Within r2SCAN+rVV10, CsAg2Bi (space group Pmmn) (on the lattice of CsNa2Bi) is found to have a theoretical band gap of 0.00 eV.
Sr$_{4}$Te$_{3}$ (space group R-3m, No. 166) was studied in DFT-PBEsol, where its V/N equals 39.5 Å^3/atom.
In the lab, unstrained GeTe (rhombohedral ferroelectric, R3m) shows a highest zone-centre phonon of 127 cm⁻¹ (Raman scattering). Within AM05, rhombohedral GeTe (shear strain of +2.25% between the [0001] and [1-100] directions) (remark: without LO-TO splitting) is found to have an ω$_{max}$(Γ) of 124 cm⁻¹.
MgCd2ZnTe4 (space group Pmm2) was studied in DFT-PBEsol, where its θ$_{D}$ from elastic constants equals 177.2 K.
Ba$_{5}$SSe$_{4}$ (space group Immm, No. 71) was studied in DFT-PBEsol (remark: doubtful), where its CBM effective mass equals 0.41 m_0.
Within PET-MAD-S 1.6 (machine-learned potential), Ga$_{4}$NSb$_{3}$ (space group Pmm2, No. 25) (remark: without LO-TO splitting) is found to have an ω$_{max}$(Γ) of 543 cm⁻¹.
Within DFT-r2SCAN, La$_{2}$Sc$_{2}$Si$_{2}$N (space group I4/mmm, No. 139) is found to have a density ρ of 4.737 g cm⁻³, a mean distance to the closest neighbouring atom of 2.544 angstrom, a unit-cell edge length a of 4.386 angstrom, a unit-cell edge length c of 15.96 angstrom and a mean distance d$_{avg}$ of the 9 nearest atoms from the Si site of 3.095 angstrom.
KHgInBr6 (space group P312) was studied in PET-OMat-S+D3(BJ) (machine-learned potential) (remark: without LO-TO splitting), where its ω$_{max}$(Γ) equals 175 cm⁻¹.
Ga$_{4}$Al$_{2}$AsSb$_{5}$ (space group P3m1, No. 156) was studied in DFT-PBEsol, where its formation enthalpy equals -0.13 eV per atom.
IrNiGeSi (space group Pmn2$_{1}$, No. 31) was studied in SCAN (remark: doubtful: it includes the strain energy of another functional's geometry), where its formation enthalpy equals -0.56 eV per atom.
Within PET-MAD-S 1.6+D3(BJ) (machine-learned potential), CsK3RbF5 (space group Cm) is found to have a G$_{VRH}$ of 15.01 GPa, a Young's modulus (Voigt–Reuss–Hill average) of 39.11 GPa, a highest phonon frequency at q = 0 for the cell used in the calculation of 263.4 cm⁻¹, a mixing energy relative to CsRb$_{4}$F$_{5}$ and CsK$_{4}$F$_{5}$ in the C2/m structure of 1.898 meV per atom, a ν$_{H}$ of 0.303 and a longitudinal acoustic velocity (polycrystalline average) of 3.920 km s⁻¹.
Within DSH, KAuH2 (space group R-3m) is found to have a theoretical direct gap E$_{g}$,dir of 5.655 eV.